Computed values

InAlP2 (Ima2) by GFN1-xTB (tight binding) => volume 23.8 Å³/atom
simple cubic Bi (Pm-3m, #221) by DFT-r2SCAN => volume 34.5 Å³/atom [experimental value: Bi (R-3m): volume = 35.38 Å³/atom (diffraction)]